Relaxed structures from a DFT study of interstitial Fe in LiTaO3 (R3c)

They can include metastable forms and reference structures, such as a clean host or a free molecule. Learned potentials proposed many of the starting structures, and made any amorphous part.

A periodic cell (FeLi16O48Ta16, charge -2), relaxed in r2SCAN with forces of up to 0.20 eV/Å left:
81
Lattice="5.1374 -8.8982 0 -5.1374 -8.8982 0 -5.1374 -2.9661 -9.201" pbc="T T T"
Li -2.527 -7.466 -9.179
Li -7.661 -7.415 -9.184
Li -0.026 -11.864 -9.114
Ta -5.048 -14.846 -8.487
Ta -7.698 -10.35 -8.48
Ta -2.563 -10.434 -8.473
Ta -5.147 -5.932 -8.48
Li -7.553 -13.394 -7.936
O -6.682 -15.167 -7.578
O -4.49 -4.242 -7.631
O -4.155 -19.457 -7.452
O -4.106 -16.203 -7.504
O -1.7 -15.009 -7.496
O -4.459 -13.327 -7.472
O -6.684 -11.709 -7.543
O -1.52 -11.666 -7.466
O -4.217 -10.618 -7.502
O -1.893 -8.897 -7.512
O -7.022 -8.848 -7.49
O -4.172 -7.287 -7.398
Li -2.502 -13.281 -6.818
Li 0.006 -8.962 -6.804
Li -5.114 -8.937 -6.823
Fe -3.986 -5.552 -6.384
Ta -2.554 -16.284 -6.176
Ta -5.167 -11.887 -6.181
Ta -2.494 -7.465 -6.203
Ta 0.186 -11.946 -6.101
O -3.544 -17.599 -5.166
O -3.216 -14.777 -5.174
O -6.163 -13.204 -5.222
O -1.084 -13.111 -5.171
O -3.541 -12.066 -5.166
O -5.776 -10.335 -5.221
O -0.619 -10.327 -5.158
O -3.557 -8.83 -5.202
O -6.06 -7.627 -5.175
O -0.843 -7.599 -5.193
O 1.69 -11.64 -4.948
O -3.209 -6.22 -4.81
Li -2.51 -10.425 -4.688
Li -2.449 -19.076 -4.487
Li -0.054 -5.921 -4.484
Li -0.161 -14.847 -4.365
Ta -2.72 -4.418 -4.112
Ta -2.581 -13.332 -3.863
Ta -5.077 -8.909 -3.895
Ta 0.003 -8.92 -3.892
O -1.633 -18.015 -2.936
O -1.568 -14.68 -2.902
O 0.881 -13.56 -2.915
O -4.201 -13.499 -2.86
O -1.905 -11.81 -2.874
O -4.154 -10.254 -2.864
O -1.664 -9.063 -2.881
O -4.507 -7.411 -2.855
O 0.652 -7.355 -2.898
O -1.523 -5.665 -2.899
O -1.948 -2.93 -2.891
O 0.955 -10.167 -2.795
Li -2.542 -7.293 -2.476
Li 0.026 -11.88 -2.271
Li -0.081 -3 -2.283
Li 2.543 -7.426 -2.202
Ta 0.011 -14.823 -1.566
Ta -2.565 -10.364 -1.612
Ta 2.619 -10.443 -1.636
Ta -0.042 -5.931 -1.609
O -0.986 -16.15 -0.601
O -0.627 -13.287 -0.64
O 1.59 -11.744 -0.617
O 1.97 -8.875 -0.597
O -1.013 -7.264 -0.613
O -3.479 -6.124 -0.592
O 1.638 -6.149 -0.596
O -0.625 -4.423 -0.555
O -0.896 -1.686 -0.633
O -3.492 -11.67 -0.508
O -0.954 -10.563 -0.524
O -3.211 -8.889 -0.539
Li 0.039 -8.863 -0.022

A periodic cell (FeLi16O48Ta16, charge +2, atomic moments summing to 3.9 μB), relaxed in r2SCAN with forces of up to 0.28 eV/Å left:
81
Lattice="5.1374 -8.8982 0 -5.1374 -8.8982 0 -5.1374 -2.9661 -9.201" pbc="T T T"
Li -5.131 -3.029 -9.094
Li -5.135 -11.921 -8.676
Ta -7.689 -10.464 -8.456
Ta -2.594 -10.467 -8.455
Ta -5.135 -6.016 -8.48
Ta -5.137 -14.886 -8.438
O -4.2 -19.584 -7.511
O -4.137 -16.217 -7.51
O -6.798 -15.1 -7.525
O -1.647 -15.107 -7.51
O -4.508 -13.371 -7.452
O -6.686 -11.766 -7.456
O -1.566 -11.791 -7.524
O -7.046 -8.92 -7.524
O -1.944 -8.93 -7.517
O -4.144 -7.339 -7.503
O -4.489 -4.485 -7.51
O -4.213 -10.689 -7.449
Li -5.146 -17.891 -7.05
Li -2.561 -13.415 -6.876
Li -5.139 -8.988 -6.882
Li -2.567 -4.504 -6.868
Ta -2.546 -16.38 -6.202
Ta 0.003 -11.98 -6.182
Ta -2.607 -7.48 -6.2
Ta -5.136 -11.941 -6.059
O -3.546 -17.736 -5.23
O -3.208 -14.875 -5.2
O -1.016 -13.279 -5.212
O -5.799 -10.401 -5.156
O -0.677 -10.417 -5.25
O -3.574 -8.802 -5.197
O -6.057 -7.695 -5.202
O -0.922 -7.663 -5.239
O -3.216 -5.959 -5.2
O -3.503 -3.258 -5.198
O -6.138 -13.276 -5.148
O -3.489 -12.135 -5.137
Li -2.579 -10.45 -4.586
Li -5.139 -6.003 -4.582
Li -2.573 -1.584 -4.585
Li 0.006 -5.996 -4.544
Ta -0.02 -8.958 -4.067
Ta -2.56 -13.471 -3.871
Ta -5.142 -8.944 -3.885
Ta -2.576 -4.538 -3.862
O -1.647 -18.046 -2.882
O -1.553 -14.765 -2.892
O -4.211 -13.674 -2.903
O 0.901 -13.603 -2.893
O -1.898 -11.93 -2.876
O -4.127 -10.284 -2.911
O 0.947 -10.265 -2.877
O -1.594 -9.206 -2.897
O 0.589 -7.507 -2.886
O -4.474 -7.427 -2.906
O -1.592 -5.845 -2.87
O -1.961 -2.973 -2.903
Li -2.556 -7.493 -2.295
Li 2.531 -7.466 -2.292
Li 0 -3.07 -2.302
Fe -0.005 -11.919 -2.107
Ta 0.006 -14.981 -1.552
Ta -2.64 -10.424 -1.586
Ta 2.634 -10.42 -1.579
Ta -0.001 -6.004 -1.565
Li -0.011 -8.935 -1.532
O -1.01 -16.252 -0.587
O -0.637 -13.371 -0.631
O -3.565 -11.783 -0.607
O 1.573 -11.762 -0.621
O -0.897 -10.565 -0.622
O -3.223 -8.919 -0.601
O 1.814 -8.938 -0.608
O -0.948 -7.419 -0.605
O -3.484 -6.221 -0.592
O 1.64 -6.228 -0.602
O -0.65 -4.476 -0.61
O -0.911 -1.74 -0.59
Li -2.572 -4.525 -0.001
Li 2.574 -4.539 -0.003

A periodic cell (FeLi16O48Ta16, charge +2), relaxed in r2SCAN with forces of up to 0.17 eV/Å left:
81
Lattice="5.1374 -8.8982 0 -5.1374 -8.8982 0 -5.1374 -2.9661 -9.201" pbc="T T T"
Li -7.7 -7.522 -9.182
Li -2.593 -7.503 -9.186
Li -5.13 -3.031 -9.155
Li -5.11 -11.937 -8.675
Ta -7.682 -10.48 -8.473
Ta -2.592 -10.457 -8.47
Ta -5.152 -6.009 -8.502
Ta -5.141 -14.899 -8.387
O -4.194 -19.593 -7.532
O -4.168 -16.247 -7.477
O -6.808 -15.067 -7.495
O -1.657 -15.13 -7.516
O -6.665 -11.765 -7.457
O -1.564 -11.784 -7.547
O -4.203 -10.692 -7.45
O -7.055 -8.926 -7.534
O -1.963 -8.912 -7.52
O -4.148 -7.324 -7.51
O -4.498 -4.483 -7.532
O -4.482 -13.385 -7.426
Li -5.165 -17.921 -7.04
Li -2.538 -13.419 -6.863
Li -5.141 -8.989 -6.889
Li -2.579 -4.482 -6.851
Ta -2.543 -16.393 -6.193
Ta 0.002 -11.977 -6.204
Ta -2.628 -7.472 -6.191
Ta -5.128 -11.937 -6.051
O -0.681 -10.407 -5.287
O -3.535 -17.757 -5.209
O -3.188 -14.879 -5.193
O -1.019 -13.281 -5.243
O -3.586 -8.787 -5.192
O -6.064 -7.716 -5.197
O -0.938 -7.672 -5.232
O -3.246 -5.954 -5.173
O -3.502 -3.262 -5.225
O -6.143 -13.259 -5.14
O -3.477 -12.117 -5.115
O -5.779 -10.4 -5.146
Li -2.575 -10.419 -4.612
Li -5.18 -6.019 -4.606
Li 0.009 -5.995 -4.552
Li -2.551 -1.603 -4.609
Ta -0.02 -8.979 -4.073
Ta -2.535 -13.449 -3.868
Ta -5.144 -8.946 -3.856
Ta -2.605 -4.526 -3.857
O -1.649 -18.058 -2.871
O -1.531 -14.771 -2.926
O -4.193 -13.665 -2.907
O -4.101 -10.282 -2.907
O 0.888 -10.317 -2.854
O -1.603 -9.209 -2.918
O 0.589 -7.517 -2.897
O -4.482 -7.4 -2.908
O -1.606 -5.835 -2.874
O -1.95 -2.956 -2.938
O 0.89 -13.479 -2.826
O -1.791 -11.954 -2.848
Li -2.56 -7.51 -2.296
Li 2.546 -7.461 -2.297
Li -0.011 -3.054 -2.307
Fe 0.001 -11.907 -1.894
Ta 0.007 -14.921 -1.567
Ta -2.581 -10.468 -1.609
Ta 2.565 -10.459 -1.606
Ta -0.002 -6.002 -1.585
Li -0.011 -8.919 -1.537
O -1.01 -16.193 -0.591
O -0.681 -13.311 -0.639
O -3.562 -11.782 -0.619
O 1.543 -11.828 -0.623
O -0.821 -10.564 -0.636
O -3.166 -8.95 -0.61
O 1.814 -8.948 -0.617
O -0.941 -7.414 -0.615
O -3.491 -6.225 -0.601
O 1.634 -6.231 -0.614
O -0.648 -4.482 -0.621
O -0.963 -1.772 -0.601

A periodic cell (FeLi16O48Ta16, charge +2, atomic moments summing to 2 μB), relaxed in r2SCAN with forces of up to 0.25 eV/Å left:
81
Lattice="5.1374 -8.8982 0 -5.1374 -8.8982 0 -5.1374 -2.9661 -9.201" pbc="T T T"
Li -7.71 -7.501 -9.188
Li -5.14 -3.031 -9.118
Li -5.136 -11.929 -8.682
Ta -7.687 -10.464 -8.453
Ta -2.596 -10.469 -8.465
Ta -5.143 -6.015 -8.487
Ta -5.147 -14.88 -8.412
O -4.197 -19.582 -7.512
O -4.154 -16.219 -7.503
O -6.804 -15.095 -7.523
O -1.653 -15.114 -7.516
O -6.682 -11.76 -7.453
O -1.566 -11.786 -7.527
O -4.212 -10.688 -7.451
O -7.053 -8.916 -7.518
O -1.95 -8.925 -7.525
O -4.153 -7.337 -7.503
O -4.498 -4.485 -7.521
O -4.486 -13.377 -7.448
Li -5.151 -17.898 -7.039
Li -2.55 -13.417 -6.859
Li -5.148 -8.991 -6.882
Li -2.574 -4.501 -6.869
Ta -2.549 -16.375 -6.19
Ta 0.007 -11.978 -6.19
Ta -2.62 -7.486 -6.204
Ta -5.129 -11.942 -6.067
O -0.675 -10.413 -5.265
O -3.544 -17.735 -5.221
O -3.195 -14.865 -5.192
O -6.129 -13.282 -5.161
O -1.013 -13.272 -5.222
O -5.796 -10.411 -5.155
O -3.574 -8.806 -5.197
O -6.059 -7.697 -5.202
O -0.932 -7.67 -5.236
O -3.219 -5.961 -5.208
O -3.499 -3.263 -5.212
O -3.482 -12.126 -5.129
Li -2.571 -10.446 -4.575
Li -5.142 -6.002 -4.58
Li -2.574 -1.59 -4.599
Li 0.016 -5.997 -4.545
Ta -0.026 -8.962 -4.067
Ta -2.539 -13.451 -3.859
Ta -5.143 -8.958 -3.881
Ta -2.577 -4.538 -3.875
O -1.653 -18.05 -2.89
O -1.543 -14.765 -2.904
O -4.194 -13.66 -2.894
O 0.918 -13.639 -2.904
O -1.835 -11.917 -2.874
O -4.12 -10.287 -2.909
O 0.908 -10.296 -2.865
O -1.597 -9.199 -2.894
O 0.593 -7.511 -2.889
O -4.477 -7.447 -2.895
O -1.573 -5.844 -2.887
O -1.956 -2.97 -2.916
Li -2.554 -7.494 -2.294
Li 2.538 -7.462 -2.297
Li -0.002 -3.061 -2.296
Fe 0.01 -11.934 -2.007
Ta 0.011 -14.968 -1.569
Ta -2.614 -10.426 -1.571
Ta 2.605 -10.427 -1.603
Ta 0 -6.004 -1.573
Li -0.016 -8.934 -1.533
O -0.64 -13.337 -0.655
O 1.546 -11.783 -0.65
O -1.012 -16.232 -0.588
O -3.569 -11.779 -0.611
O -0.917 -10.526 -0.563
O -3.222 -8.913 -0.605
O 1.817 -8.943 -0.612
O -0.951 -7.409 -0.604
O -3.486 -6.218 -0.589
O 1.638 -6.233 -0.606
O -0.649 -4.478 -0.613
O -0.937 -1.757 -0.596
Li 2.564 -4.538 -0.007

A periodic cell (FeLi16O48Ta16, charge +1, atomic moments summing to 3 μB), relaxed in r2SCAN with forces of up to 0.17 eV/Å left:
81
Lattice="5.1374 -8.8982 0 -5.1374 -8.8982 0 -5.1374 -2.9661 -9.201" pbc="T T T"
Li -7.703 -7.503 -9.161
Li -5.122 -3.019 -9.191
Li -2.599 -7.523 -9.124
Li -5.126 -11.923 -8.67
Ta -7.707 -10.487 -8.493
Ta -2.574 -10.463 -8.478
Ta -5.128 -6.011 -8.491
Ta -5.149 -14.867 -8.438
O -4.207 -19.576 -7.521
O -4.126 -16.207 -7.505
O -6.804 -15.079 -7.491
O -1.631 -15.11 -7.514
O -1.567 -11.795 -7.532
O -6.684 -11.748 -7.456
O -4.204 -10.68 -7.455
O -7.05 -8.92 -7.543
O -1.951 -8.927 -7.516
O -4.136 -7.338 -7.515
O -4.479 -4.483 -7.52
O -4.489 -13.363 -7.43
Li -5.144 -17.867 -7.067
Li -2.568 -13.42 -6.872
Li -5.137 -8.99 -6.87
Li -2.558 -4.498 -6.856
Ta -2.536 -16.403 -6.216
Ta 0.003 -11.978 -6.202
Ta -2.601 -7.479 -6.187
Ta -5.135 -11.932 -6.073
O -0.677 -10.423 -5.256
O -3.537 -17.746 -5.237
O -3.207 -14.878 -5.22
O -6.146 -13.27 -5.162
O -1.008 -13.288 -5.23
O -3.486 -12.135 -5.156
O -5.793 -10.403 -5.152
O -3.571 -8.801 -5.188
O -6.055 -7.701 -5.207
O -0.918 -7.673 -5.242
O -3.228 -5.963 -5.195
O -3.502 -3.255 -5.211
Li -2.582 -10.46 -4.563
Li -5.139 -6.013 -4.562
Li 0.001 -6.003 -4.575
Li -2.552 -1.58 -4.578
Ta -0.001 -8.985 -4.058
Ta -2.567 -13.484 -3.905
Ta -2.584 -4.53 -3.868
Ta -5.132 -8.952 -3.85
O -1.926 -11.907 -2.96
O -1.652 -18.064 -2.88
O -1.564 -14.778 -2.908
O -4.213 -13.665 -2.918
O 0.894 -13.622 -2.909
O -4.121 -10.269 -2.887
O 0.95 -10.259 -2.881
O -1.577 -9.203 -2.898
O 0.6 -7.502 -2.895
O -4.489 -7.437 -2.887
O -1.595 -5.845 -2.882
O -1.952 -2.977 -2.91
Li -2.578 -7.514 -2.287
Li 2.56 -7.477 -2.283
Li 0.008 -3.044 -2.304
Fe -0.147 -11.946 -1.979
Ta -0.007 -14.903 -1.563
Ta -2.554 -10.48 -1.587
Ta 2.596 -10.454 -1.583
Ta -0.002 -6 -1.586
Li 0.004 -8.923 -1.523
O -1.029 -16.238 -0.604
O -3.537 -11.797 -0.604
O 1.579 -11.789 -0.608
O -3.196 -8.919 -0.609
O 1.817 -8.945 -0.61
O -0.948 -7.399 -0.615
O -3.498 -6.208 -0.598
O 1.629 -6.227 -0.605
O -0.641 -4.471 -0.62
O -0.918 -1.755 -0.603
O -0.7 -13.402 -0.527
O -0.858 -10.462 -0.535

A periodic cell (FeLi16O48Ta16, charge +5, atomic moments summing to 2.9 μB), relaxed in r2SCAN:
81
Lattice="5.1374 -8.8982 0 -5.1374 -8.8982 0 -5.1374 -2.9661 -9.201" pbc="T T T"
Li 0.011 -11.929 -9.049
Li -5.068 -11.885 -8.675
Ta -7.661 -10.481 -8.451
Ta -5.161 -6.027 -8.47
Ta -2.587 -10.437 -8.444
Ta -5.14 -14.892 -8.304
O -4.176 -19.61 -7.529
O -4.176 -16.267 -7.478
O -6.821 -15.056 -7.496
O -1.68 -15.142 -7.51
O -6.636 -11.772 -7.454
O -1.549 -11.764 -7.543
O -7.044 -8.937 -7.492
O -1.96 -8.891 -7.508
O -4.165 -7.334 -7.481
O -4.514 -4.495 -7.522
O -4.46 -13.379 -7.425
O -4.189 -10.683 -7.412
Li -0.032 -9.066 -7.071
Li -2.494 -13.407 -6.917
Li -5.135 -8.991 -6.924
Li -2.604 -4.447 -6.897
Ta -2.544 -16.439 -6.199
Ta 0.008 -11.974 -6.196
Ta -2.666 -7.451 -6.193
Ta -5.097 -11.903 -6.048
O -0.67 -10.396 -5.289
O -3.547 -17.755 -5.176
O -3.199 -14.897 -5.168
O -1.03 -13.275 -5.241
O -3.585 -8.789 -5.176
O -6.063 -7.701 -5.185
O -0.948 -7.631 -5.219
O -3.49 -3.266 -5.225
O -6.125 -13.253 -5.121
O -3.476 -12.11 -5.066
O -5.79 -10.394 -5.135
O -3.249 -5.95 -5.144
Li -2.561 -10.413 -4.683
Li -5.178 -6.001 -4.675
Li -2.566 -1.606 -4.677
Li 0.007 -5.984 -4.508
Ta -0.093 -8.913 -4.112
Ta -2.555 -13.542 -3.927
Ta -5.144 -8.933 -3.901
Ta -2.52 -4.494 -3.901
O -1.674 -18.033 -2.878
O -1.507 -14.755 -2.901
O -4.167 -13.691 -2.887
O -4.135 -10.308 -2.915
O -1.615 -9.234 -2.911
O 0.574 -7.556 -2.875
O -4.458 -7.4 -2.909
O -1.601 -5.807 -2.863
O -1.971 -2.943 -2.902
O 0.827 -13.351 -2.809
O -1.63 -11.96 -2.807
O 0.798 -10.488 -2.806
Li -2.521 -7.477 -2.304
Li 2.503 -7.428 -2.298
Li -0.011 -3.121 -2.303
Fe 0.006 -11.928 -1.979
Ta 0.031 -15.014 -1.573
Ta -2.694 -10.439 -1.619
Ta 2.656 -10.367 -1.599
Ta -0.001 -6.006 -1.554
Li -0.053 -8.926 -1.541
O -0.596 -13.253 -0.712
O 1.44 -11.793 -0.714
O -0.828 -10.708 -0.722
O -0.994 -16.198 -0.569
O -3.588 -11.793 -0.623
O -3.168 -8.97 -0.581
O 1.8 -8.948 -0.605
O -0.942 -7.427 -0.601
O -3.472 -6.237 -0.601
O 1.644 -6.238 -0.604
O -0.651 -4.482 -0.609
O -0.968 -1.754 -0.563
Li -2.566 -4.552 -0.047
Li 2.542 -4.529 -0.049

A periodic cell (FeLi16O48Ta16, charge +2, atomic moments summing to 3.9 μB), relaxed in r2SCAN with forces of up to 0.47 eV/Å left:
81
Lattice="5.1374 -8.8982 0 -5.1374 -8.8982 0 -5.1374 -2.9661 -9.201" pbc="T T T"
Li -7.682 -16.293 -9.187
Li -2.599 -16.3 -9.173
Li -5.133 -11.895 -9.176
Ta -7.667 -10.371 -8.523
Ta -2.604 -10.351 -8.522
Ta -5.154 -5.978 -8.522
Ta -5.142 -14.831 -8.365
O -4.226 -19.442 -7.583
O -1.602 -11.733 -7.581
O -4.45 -4.419 -7.583
O -4.136 -16.168 -7.469
O -6.8 -15.029 -7.471
O -1.631 -15.044 -7.512
O -4.48 -13.29 -7.476
O -6.71 -11.685 -7.509
O -4.224 -10.586 -7.524
O -1.938 -8.863 -7.514
O -7.056 -8.846 -7.526
O -4.136 -7.263 -7.522
Li -2.58 -13.369 -6.894
Li -7.685 -13.344 -6.885
Li -0.013 -8.877 -6.887
Li -5.139 -8.898 -6.847
Ta -0.001 -11.871 -6.463
Ta -2.541 -16.35 -6.18
Ta -5.13 -11.826 -6.18
Ta -2.612 -7.43 -6.181
O -3.557 -17.644 -5.198
O -3.199 -14.783 -5.224
O -6.149 -13.179 -5.22
O -0.992 -13.159 -5.234
O -3.501 -12.053 -5.191
O -0.625 -10.364 -5.232
O -5.782 -10.317 -5.214
O -3.586 -8.748 -5.211
O -6.049 -7.628 -5.208
O -0.93 -7.635 -5.217
O -3.226 -5.896 -5.202
O -3.526 -3.177 -5.231
Li -5.136 -14.829 -4.635
Li -7.671 -10.373 -4.599
Li -2.596 -10.353 -4.601
Li -5.144 -5.964 -4.608
Fe -0.002 -11.863 -3.952
Ta -2.634 -13.401 -3.914
Ta -5.141 -8.897 -3.857
Ta -0.019 -8.824 -3.91
Ta -2.499 -4.478 -3.912
O -1.661 -18.021 -2.92
O -1.571 -14.646 -2.916
O -4.239 -13.545 -2.917
O 0.886 -13.444 -2.943
O -1.814 -11.843 -2.944
O 0.92 -10.307 -2.936
O -4.115 -10.221 -2.918
O -1.63 -9.114 -2.918
O 0.667 -7.357 -2.92
O -4.502 -7.346 -2.923
O -1.569 -5.796 -2.916
O -1.944 -2.928 -2.926
Li -2.545 -16.319 -2.289
Li -5.142 -11.839 -2.296
Li -2.589 -7.43 -2.292
Li 0.005 -11.843 -1.722
Ta -0.005 -14.818 -1.581
Ta -2.559 -10.39 -1.58
Ta 2.556 -10.394 -1.579
Ta -0.004 -5.938 -1.582
O -3.579 -11.727 -0.657
O 1.91 -8.836 -0.659
O -3.475 -6.133 -0.652
O -1.014 -16.131 -0.637
O -0.612 -13.296 -0.57
O 1.548 -11.679 -0.567
O -0.94 -10.615 -0.564
O -3.192 -8.857 -0.634
O -0.985 -7.27 -0.623
O 1.643 -6.115 -0.62
O -0.666 -4.413 -0.627
O -0.941 -1.705 -0.63
Li -5.136 -8.897 -0.205

A periodic cell (FeLi16O48Ta16, atomic moments summing to 2.1 μB), relaxed in r2SCAN with forces of up to 0.18 eV/Å left:
81
Lattice="5.1374 -8.8982 0 -5.1374 -8.8982 0 -5.1374 -2.9661 -9.201" pbc="T T T"
Li -7.702 -7.525 -9.143
Li -2.616 -7.518 -9.126
Li -5.09 -11.908 -8.653
Ta -5.172 -14.876 -8.461
Ta -7.708 -10.519 -8.513
Ta -2.575 -10.465 -8.477
Ta -5.119 -5.994 -8.524
O -7.05 -8.925 -7.554
O -4.209 -19.579 -7.513
O -4.124 -16.214 -7.509
O -6.839 -15.074 -7.51
O -1.622 -15.113 -7.522
O -1.577 -11.799 -7.524
O -1.949 -8.93 -7.514
O -4.143 -7.339 -7.523
O -4.478 -4.479 -7.52
O -4.494 -13.368 -7.401
O -6.68 -11.745 -7.438
O -4.194 -10.675 -7.448
Li -5.134 -17.86 -7.097
Li -2.578 -13.441 -6.885
Li -5.147 -8.995 -6.851
Li -2.559 -4.491 -6.849
Ta -2.532 -16.412 -6.244
Ta -0.003 -11.977 -6.213
Ta -2.619 -7.469 -6.2
Ta -5.134 -11.965 -6.07
O -0.693 -10.427 -5.251
O -0.927 -7.654 -5.256
O -3.548 -17.754 -5.25
O -3.213 -14.897 -5.227
O -1.002 -13.304 -5.243
O -3.478 -12.145 -5.154
O -3.574 -8.797 -5.209
O -6.06 -7.719 -5.214
O -3.245 -5.958 -5.185
O -3.516 -3.252 -5.201
O -6.163 -13.271 -5.143
O -5.781 -10.417 -5.147
Li -2.608 -10.459 -4.555
Li -5.161 -6.059 -4.564
Li 0.003 -5.999 -4.593
Li -2.547 -1.572 -4.567
Ta -0.012 -8.971 -4.082
Ta -2.556 -13.507 -3.923
Ta -5.127 -8.977 -3.839
Ta -2.625 -4.534 -3.845
O -1.929 -11.971 -2.957
O -1.638 -18.066 -2.877
O -1.557 -14.8 -2.917
O -4.218 -13.664 -2.929
O 0.874 -13.582 -2.86
O -4.085 -10.269 -2.908
O 0.959 -10.204 -2.883
O -1.583 -9.168 -2.918
O 0.593 -7.481 -2.91
O -4.48 -7.435 -2.902
O -1.617 -5.837 -2.869
O -1.964 -2.972 -2.915
Li -5.113 -11.908 -2.305
Li -2.591 -7.539 -2.27
Li 2.565 -7.499 -2.292
Fe -0.223 -11.803 -1.837
Ta -0.014 -14.922 -1.557
Ta -2.445 -10.528 -1.611
Ta 2.559 -10.471 -1.58
Ta 0.004 -5.986 -1.602
Li 0.014 -8.861 -1.531
O -1.021 -16.267 -0.605
O -3.539 -11.791 -0.601
O 1.606 -11.793 -0.561
O -3.157 -8.927 -0.597
O 1.82 -8.935 -0.609
O -0.934 -7.376 -0.61
O -3.497 -6.223 -0.601
O 1.635 -6.225 -0.61
O -0.645 -4.465 -0.63
O -0.916 -1.75 -0.618
O -0.714 -13.475 -0.5
O -0.778 -10.341 -0.485
Li -5.092 -8.977 -0.06

A periodic cell (FeLi16O48Ta16, charge +1, atomic moments summing to 3 μB), relaxed in r2SCAN with forces of up to 0.23 eV/Å left:
81
Lattice="5.1374 -8.8982 0 -5.1374 -8.8982 0 -5.1374 -2.9661 -9.201" pbc="T T T"
Li -7.692 -16.302 -9.192
Li -2.577 -16.297 -9.168
Li -5.135 -11.868 -9.179
Ta -7.653 -10.36 -8.522
Ta -2.598 -10.356 -8.515
Ta -5.158 -5.979 -8.512
Ta -5.14 -14.83 -8.371
O -4.207 -19.44 -7.574
O -1.59 -11.72 -7.587
O -4.444 -4.426 -7.587
O -4.148 -16.175 -7.476
O -1.648 -15.058 -7.526
O -6.797 -15.022 -7.47
O -4.468 -13.295 -7.475
O -6.689 -11.682 -7.517
O -4.22 -10.581 -7.521
O -1.936 -8.852 -7.521
O -7.054 -8.841 -7.525
O -4.138 -7.265 -7.518
Li -2.556 -13.367 -6.896
Li -7.686 -13.333 -6.886
Li -0.013 -8.894 -6.874
Li -5.144 -8.891 -6.846
Ta 0.021 -11.87 -6.429
Ta -2.566 -16.338 -6.164
Ta -5.122 -11.835 -6.174
Ta -2.595 -7.429 -6.174
O -1.014 -13.263 -5.324
O -3.482 -3.175 -5.258
O -3.568 -17.659 -5.204
O -3.228 -14.801 -5.222
O -6.131 -13.179 -5.219
O -3.479 -12.038 -5.2
O -5.777 -10.324 -5.206
O -0.656 -10.349 -5.248
O -3.591 -8.74 -5.207
O -6.062 -7.632 -5.206
O -0.938 -7.637 -5.211
O -3.225 -5.892 -5.203
Li -5.127 -14.833 -4.6
Li -7.688 -10.382 -4.6
Li -2.606 -10.336 -4.582
Li -5.136 -5.984 -4.624
Fe -0.127 -11.962 -3.99
Ta -2.549 -13.37 -3.938
Ta -5.147 -8.893 -3.854
Ta -0.03 -8.892 -3.902
Ta -2.525 -4.448 -3.92
O -1.665 -18.005 -2.915
O -1.551 -14.656 -2.924
O -4.208 -13.568 -2.929
O 0.895 -13.452 -2.924
O -1.884 -11.804 -2.89
O 0.945 -10.314 -2.928
O -4.136 -10.211 -2.901
O -1.65 -9.115 -2.912
O 0.647 -7.392 -2.92
O -4.494 -7.343 -2.923
O -1.574 -5.775 -2.928
O -1.927 -2.921 -2.924
Li -2.562 -16.307 -2.294
Li -5.123 -11.865 -2.298
Li -2.57 -7.414 -2.287
Li 0.006 -11.808 -1.749
Ta 0.003 -14.814 -1.577
Ta -2.574 -10.382 -1.555
Ta 2.558 -10.392 -1.582
Ta 0.018 -5.922 -1.627
O 1.913 -8.839 -0.651
O -1.004 -16.124 -0.631
O -0.62 -13.281 -0.582
O -3.579 -11.727 -0.642
O 1.548 -11.68 -0.568
O -0.938 -10.595 -0.556
O -3.212 -8.836 -0.628
O -0.993 -7.253 -0.636
O -3.474 -6.114 -0.646
O 1.65 -6.127 -0.63
O -0.651 -4.407 -0.637
O -0.941 -1.702 -0.625
Li -5.14 -8.892 -0.149
